DFT results

We ran DFT (r2SCAN) on KNa₂Cu₃P₂ (R-3m) and found that its volume is 19.4 Å³/atom.
Experimentally, MgSiP2 (I-42d) has a volume of 20.65 Å³/atom (diffraction). When chalcopyrite MgSiP₂ is calculated with DFT (r2SCAN), the volume is 20.9 Å³/atom.
When NaGeON (Pna2₁) is calculated with hybrid DFT (HSE06), the calculated electronic band gap is 3.68 eV.
When Ca₁₅Sc(BO₃)(SeO₃)₁₅ (P1) is calculated with r²SCANh, the magnetization M is 0.00 Bohr magnetons per atom.
We ran the study of adsorption in HSE06+D4 (starting from r²SCAN's structures) on the Ag₃CrF₆ (01-12) surface (R-3c) and found that its ΔE_ads(CO) at the HSE06-D4 level is -0.85 eV.
We ran r²SCAN+rVV10 on PbY₂ThTe₆ (C2/m) and found that its magnetization M is 0.00 Bohr magnetons per atom.
When Ag24CAs7HS31 (Cm) is calculated with r²SCANh, the mass density is 4.76 g/cc and the formation energy ΔEcp relative to the most competing phases is 26 meV atom⁻¹.
When chalcopyrite ZnGeP₂ (I-42d) is calculated with the study of doping limits (r²SCAN, against HSE06's band edges), the p-type Fermi-level pinning energy above the valence-band maximum is -0.15 eV, the n-type doping limit below the CBM is 0.23 eV and the lesser of the p-type doping limit above EV and the n-type doping limit below EC is -0.15 eV.
We ran DD-RSH-CAM with spin-orbit coupling on Mg₂SeS (P-4m2) and found that its calculated DD-RSH-CAM Eg(min. direct) − Eg(fundamental) is 0.00 eV.
We ran DFT (r2SCAN) on L12 ScPt₃ (Pm-3m) and found that its compression modulus is 219 GPa.
We ran DFT (r2SCAN) on TiFeIr₂ (Fm-3m) and found that its mass density is 14.35 g/cc, its formation energy ΔEcp relative to the most competing phases is 99 meV atom⁻¹, its energy of cohesion is 6.45 eV per atom and its density of states at the Fermi level is 1.10 per eV per atom.
When Sr₂Ca₃Si₂N₆ (C2/m) is calculated with DD-r²SCANH with spin-orbit coupling, the DD-r²SCANH Eg(min. direct) − Eg(fundamental) is 0.32 eV.
When β-GaS (P63/mmc) (scheme: MBD-FI, parts: layers) is calculated with HSE06+MBD-FI (on r²SCAN+rVV10's structures), the HSE06+MBD-FI exfoliation energy is 12.6 meV/Å².
When Gd₂FeSbO₇ (Imma) is calculated with r²SCAN+U (remark: the magnetic order is undecided), the magnetization M is 0.00 Bohr magnetons per atom.
We ran DFT (r2SCAN) on the (001) surface of K3Ni5ZnAs6 (Imm2) and found that its ΔE_ads of undissociated H₂O at the r²SCAN level is -0.68 eV.
We ran DFT (r2SCAN) on the Mg₅Zn₁₄ScO(OH)₂₀F₁₉ (10-1) surface (P1) and found that its surface energy per unit area is 0.73 J m-2.